γ-CuTi, (001) in-plane biaxial strain of +3%
functional: DFT (PBE)
volume: 14.9 Å³ per atom
experiment: unstrained CuTi (P4/nmm): volume = 14.22 Å³/atom (diffraction)

zinc blende ZnS (F4̄3m)
functional: PET-OMAD-S (machine-learned potential)
volume: 19.2 Å³ per atom
experiment: volume = 19.84 Å³/atom (diffraction)

VTaC₂ (R3m)
functional: PET-OMat-S (machine-learned potential)
volume: 12.8 Å³ per atom

HfSiC2 (P-4m2)
functional: DFT-LDA
volume: 12.7 Å³ per atom